When Na3AgTa2Sb2O12 (R3) is calculated with SevenNet-0 (machine-learned potential), the Hill-averaged shear modulus G$_{H}$ is 76.09 GPa, the Young's modulus E in the Hill approximation is 194.6 GPa, the maximum phonon frequency at Γ (simulation cell) is 852.0 cm-1, the energy relative to the composition-weighted average of Ag$_{2}$TaSbO$_{6}$ and Na$_{2}$TaSbO$_{6}$ in their R$\bar{3}$ forms is -0.299 meV/atom, the polycrystalline Poisson's ratio ν (Hill average) is 0.279 and the polycrystalline longitudinal elastic wave velocity v$_{l}$ is 6.103 km/s.
When K$_{2}$TaNbO$_{6}$ (potassium tantalum niobium oxide) (Fm$\bar{3}$m, #225) is calculated with PBEsol, the Hill-averaged shear modulus G$_{H}$ is 123.8 GPa, the Young's modulus E in the Hill approximation is 307.1 GPa, the C11 is 434.9 GPa, the C12 is 78.19 GPa, the C44 is 96.63 GPa and the polycrystalline Poisson's ratio ν (Hill average) is 0.240.
When Hf$_{5}$ZrN$_{8}$ (hafnium zirconium nitride) (R$\bar{3}$m, #166) is calculated with PET-OMat-S (machine-learned potential), the Hill-averaged shear modulus G$_{H}$ is 78.74 GPa, the Young's modulus E in the Hill approximation is 209.6 GPa, the maximum phonon frequency at Γ (simulation cell) is 786.0 cm-1, the energy relative to the composition-weighted average of Hf$_{3}$N$_{4}$ and Zr$_{3}$N$_{4}$ in their Fd$\bar{3}$m forms is 4.985 meV/atom, the polycrystalline Poisson's ratio ν (Hill average) is 0.331 and the polycrystalline longitudinal elastic wave velocity v$_{l}$ is 5.664 km/s.
When zinc-blende InAs (F-43m) is calculated with PET-MAD-S 1.6 (machine-learned potential), the Hill-averaged shear modulus G$_{H}$ is 23.46 GPa, the Young's modulus E in the Hill approximation is 61.64 GPa, the C11 is 74.39 GPa, the C12 is 45.49 GPa, the C44 is 32.47 GPa and the polycrystalline Poisson's ratio ν (Hill average) is 0.314. Experiment gives it a shear modulus of 28 GPa, a Young's modulus of 74 GPa, a C11 of 83.3 GPa (cubic, 298 K), a C12 of 45.3 GPa, a C44 of 39.6 GPa (single crystal, 298 K, adiabatic) and a Poisson's ratio of 0.282 (isotropic average of measured elastic constants).
We ran GFN1-xTB (tight binding) on AlGaAs2 (P4/mmm) and found that its Hill-averaged shear modulus G$_{H}$ is 27.34 GPa, its Young's modulus E in the Hill approximation is 73.50 GPa and its energy relative to the composition-weighted average of AlAs and GaAs in their Fm$\bar{3}$m forms is -15.84 meV/atom.
We ran SevenNet-0 (machine-learned potential) on Be4Si3GeAs4P4 (Cm) and found that its Hill-averaged shear modulus G$_{H}$ is 23.64 GPa, its Young's modulus E in the Hill approximation is 63.64 GPa and its maximum phonon frequency at Γ (simulation cell) is 498.8 cm-1.
We ran SevenNet-0 (machine-learned potential) on Sn$_{2}$SiGeO$_{8}$ (C2, #5) and found that its Hill-averaged shear modulus G$_{H}$ is 15.10 GPa, its Young's modulus E in the Hill approximation is 30.62 GPa and its maximum phonon frequency at Γ (simulation cell) is 963.2 cm-1.
We ran MACE-MPA-0 (machine-learned potential) on CdZnNCl (R3m, #160) and found that its Hill-averaged shear modulus G$_{H}$ is 11.77 GPa, its Young's modulus E in the Hill approximation is 31.02 GPa, its C11 is 78.89 GPa, its C12 is 19.25 GPa, its C13 is 3.92 GPa and its C33 is 53.26 GPa.
We ran PET-OMat-S (machine-learned potential) on Ta$_{2}$NbC$_{3}$ (tantalum niobium carbide) (Immm, #71) and found that its Hill-averaged shear modulus G$_{H}$ is 173.8 GPa, its Young's modulus E in the Hill approximation is 438.6 GPa and its polycrystalline Poisson's ratio ν (Hill average) is 0.262.
When W$_{2}$GeSi$_{3}$ (Amm2, #38) is calculated with SevenNet-l3i5 (machine-learned potential), the Hill-averaged shear modulus G$_{H}$ is 95.93 GPa and the Young's modulus E in the Hill approximation is 251.7 GPa.
We ran SevenNet-l3i5 (machine-learned potential) on zinc tin trioxide (ZnSnO$_{3}$) (C2/m, #12) and found that its Hill-averaged shear modulus G$_{H}$ is 30.66 GPa, its Young's modulus E in the Hill approximation is 80.58 GPa, its polycrystalline Poisson's ratio ν (Hill average) is 0.314, its polycrystalline longitudinal elastic wave velocity v$_{l}$ is 4.580 km/s, its polycrystalline transverse sound velocity is 2.384 km/s and its Debye temperature from elastic constants is 327.3 K.
When WGeSi (Cm, #8) is calculated with MACE-MPA-0 (machine-learned potential), the Hill-averaged shear modulus G$_{H}$ is 156.9 GPa, the Young's modulus E in the Hill approximation is 383.0 GPa, the polycrystalline Poisson's ratio ν (Hill average) is 0.221, the polycrystalline longitudinal elastic wave velocity v$_{l}$ is 6.325 km/s, the polycrystalline transverse sound velocity is 3.787 km/s and the Debye temperature from elastic constants is 512.8 K.
When GaBNSb (P3m1) is calculated with PET-MAD-S 1.6 (machine-learned potential), the Hill-averaged shear modulus G$_{H}$ is 58.23 GPa, the Young's modulus E in the Hill approximation is 146.1 GPa, the C11 is 215.5 GPa, the C12 is 58.11 GPa, the C13 is 29.02 GPa and the C33 is 231.0 GPa.
When Ti$_{2}$MoCo$_{2}$Si$_{3}$ (titanium molybdenum cobalt silicide) (Cmcm, #63) is calculated with SevenNet-l3i5 (machine-learned potential), the Hill-averaged shear modulus G$_{H}$ is 73.51 GPa, the Young's modulus E in the Hill approximation is 196.1 GPa, the maximum phonon frequency at Γ (simulation cell) is 492.0 cm-1 and the energy relative to the composition-weighted average of Ti$_{3}$Co$_{2}$Si$_{3}$ and Mo$_{3}$Co$_{2}$Si$_{3}$ in their Cmcm forms is -59.71 meV/atom.
When CdMnTe2 (P-3m1) is calculated with MACE-MPA-0 (machine-learned potential) (remark: not the ground state), the Hill-averaged shear modulus G$_{H}$ is 11.97 GPa, the Young's modulus E in the Hill approximation is 33.18 GPa, the C11 is 64.35 GPa, the C12 is 40.70 GPa, the C13 is 38.48 GPa and the C33 is 70.22 GPa.
When Ba6PbSnO2 (P4/mmm) is calculated with SevenNet-0+D3(BJ) (machine-learned potential), the Hill-averaged shear modulus G$_{H}$ is 17.02 GPa, the Young's modulus E in the Hill approximation is 44.96 GPa, the C11 is 63.49 GPa, the C12 is 31.08 GPa, the C13 is 31.05 GPa and the C33 is 63.37 GPa.
We ran r2SCAN on In$_{2}$AlGaS$_{6}$ (indium aluminum gallium sulfide) (R3, #146) and found that its Hill-averaged shear modulus G$_{H}$ is 32.58 GPa, its Young's modulus E in the Hill approximation is 87.12 GPa, its maximum phonon frequency at Γ (simulation cell) is 364.8 cm-1, its energy relative to the composition-weighted average of InGaS$_{3}$ and InAlS$_{3}$ in their R3c forms is 1.546 meV/atom, its polycrystalline Poisson's ratio ν (Hill average) is 0.337 and its polycrystalline longitudinal elastic wave velocity v$_{l}$ is 5.529 km/s.
When WMoSi4 (Cmmm) is calculated with PET-MAD-S 1.6 (machine-learned potential), the Hill-averaged shear modulus G$_{H}$ is 176.3 GPa and the Young's modulus E in the Hill approximation is 407.6 GPa.
When Ta3CoW2Mo3 (R3) is calculated with EAM (force field), the Hill-averaged shear modulus G$_{H}$ is 93.69 GPa, the Young's modulus E in the Hill approximation is 245.9 GPa, the maximum phonon frequency at Γ (simulation cell) is 225.3 cm-1 and the energy relative to the composition-weighted average of TaWMo and TaCoMo in their P3m1 forms is -12.59 meV/atom.
We ran MACE-MPA-0 (machine-learned potential) on FeSeS (Pmn21) and found that its Hill-averaged shear modulus G$_{H}$ is 94.31 GPa, its Young's modulus E in the Hill approximation is 230.0 GPa, its polycrystalline Poisson's ratio ν (Hill average) is 0.220, its polycrystalline longitudinal elastic wave velocity v$_{l}$ is 6.486 km/s, its polycrystalline transverse sound velocity is 3.888 km/s and its Debye temperature from elastic constants is 521.5 K.
We ran MACE-MPA-0 (machine-learned potential) on BaPbAlTaO6 (F-43m) and found that its Hill-averaged shear modulus G$_{H}$ is 87.65 GPa, its Young's modulus E in the Hill approximation is 223.0 GPa, its maximum phonon frequency at Γ (simulation cell) is 749.2 cm-1, its energy relative to the composition-weighted average of Ba$_{2}$AlTaO$_{6}$ and Pb$_{2}$AlTaO$_{6}$ in their Fm$\bar{3}$m forms is -6.481 meV/atom, its polycrystalline Poisson's ratio ν (Hill average) is 0.272 and its polycrystalline longitudinal elastic wave velocity v$_{l}$ is 5.770 km/s.
We ran r2SCAN on molybdic oxide (MoO$_{3}$) (P6/mmm, #191) and found that its Hill-averaged shear modulus G$_{H}$ is 111.7 GPa, its Young's modulus E in the Hill approximation is 276.7 GPa, its C11 is 369.3 GPa, its C12 is 85.66 GPa, its C13 is 36.79 GPa and its C33 is 544.2 GPa.
When elemental selenium (Se) (Pm$\bar{3}$m, #221) is calculated with PET-OMAD-S (machine-learned potential), the Hill-averaged shear modulus G$_{H}$ is 13.45 GPa, the Young's modulus E in the Hill approximation is 38.10 GPa, the C11 is 107.0 GPa, the C12 is 60.69 GPa and the C44 is 9.20 GPa. Experimentally, Se (amorphous) has a shear modulus of 3.7 GPa and a Young's modulus of 10 GPa.
When Mg$_{2}$Zn$_{3}$CdO$_{6}$ (magnesium zinc cadmium oxide) (Cm, #8) is calculated with MACE-MPA-0 (machine-learned potential), the Hill-averaged shear modulus G$_{H}$ is 34.92 GPa, the Young's modulus E in the Hill approximation is 94.90 GPa, the maximum phonon frequency at Γ (simulation cell) is 553.6 cm-1 and the energy relative to the composition-weighted average of MgZn$_{2}$O$_{3}$ and MgCd$_{2}$O$_{3}$ in their Cm forms is 14.59 meV/atom.
When SnSi$_{7}$Ge$_{7}$C (R3m, #160) is calculated with MACE-MPA-0 (machine-learned potential), the Hill-averaged shear modulus G$_{H}$ is 31.87 GPa, the Young's modulus E in the Hill approximation is 82.15 GPa, the maximum phonon frequency at Γ (simulation cell) is 436.6 cm-1, the energy relative to the composition-weighted average of SnSi$_{7}$Ge$_{8}$ and SnSi$_{7}$C$_{8}$ in their I$\bar{4}$m2 forms is 108.6 meV/atom, the polycrystalline Poisson's ratio ν (Hill average) is 0.289 and the Vickers hardness (empirical model) is 4.812 GPa.
We ran MACE-MPA-0 (machine-learned potential) on Fe$_{2}$PtNi$_{3}$ intermetallic (P4/mmm, #123) and found that its Hill-averaged shear modulus G$_{H}$ is 78.66 GPa, its Young's modulus E in the Hill approximation is 207.9 GPa, its C11 is 323.9 GPa, its C12 is 80.91 GPa, its C13 is 165.6 GPa and its C33 is 282.6 GPa.
We ran PET-OMat-S (machine-learned potential) on Sr3GaN3 (P63/m) and found that its Hill-averaged shear modulus G$_{H}$ is 37.63 GPa, its Young's modulus E in the Hill approximation is 93.45 GPa, its C11 is 106.6 GPa, its C12 is 28.01 GPa, its C13 is 40.47 GPa and its C33 is 113.7 GPa.
When InSbSeTe$_{2}$ (R3m, #160) is calculated with PET-OMat-S+D3(BJ) (machine-learned potential), the Hill-averaged shear modulus G$_{H}$ is 9.69 GPa, the Young's modulus E in the Hill approximation is 26.64 GPa, the C11 is 66.21 GPa, the C12 is 36.21 GPa, the C13 is 25.87 GPa and the C33 is 34.78 GPa.
We ran MACE-MPA-0 (machine-learned potential) on InScGaN$_{3}$ (indium scandium gallium nitride) (Cm, #8) and found that its Hill-averaged shear modulus G$_{H}$ is 50.84 GPa, its Young's modulus E in the Hill approximation is 133.4 GPa, its maximum phonon frequency at Γ (simulation cell) is 614.9 cm-1, its polycrystalline Poisson's ratio ν (Hill average) is 0.312, its polycrystalline longitudinal elastic wave velocity v$_{l}$ is 5.907 km/s and its polycrystalline transverse sound velocity is 3.085 km/s.
When Ga2Al3NP4 (Cm) is calculated with SevenNet-0 (machine-learned potential), the Hill-averaged shear modulus G$_{H}$ is 35.10 GPa, the Young's modulus E in the Hill approximation is 93.09 GPa, the polycrystalline Poisson's ratio ν (Hill average) is 0.326, the Vickers hardness (empirical model) is 5.300 GPa, the polycrystalline longitudinal elastic wave velocity v$_{l}$ is 6.508 km/s and the polycrystalline transverse sound velocity is 3.307 km/s.
When ZrPtGe$_{2}$ (zirconium platinum germanide) (Pmn2$_{1}$, #31) is calculated with PET-OMAD-S (machine-learned potential), the Hill-averaged shear modulus G$_{H}$ is 19.94 GPa, the Young's modulus E in the Hill approximation is 56.72 GPa, the polycrystalline Poisson's ratio ν (Hill average) is 0.423, the polycrystalline longitudinal elastic wave velocity v$_{l}$ is 3.794 km/s, the polycrystalline transverse sound velocity is 1.389 km/s and the Debye temperature from elastic constants is 181.4 K.
We ran MACE-MPA-0+D3(BJ) (machine-learned potential) on Sb$_{4}$Se$_{3}$Te$_{3}$ (P$\bar{1}$, #2) and found that its Hill-averaged shear modulus G$_{H}$ is 14.18 GPa, its Young's modulus E in the Hill approximation is 37.00 GPa and its polycrystalline Poisson's ratio ν (Hill average) is 0.305.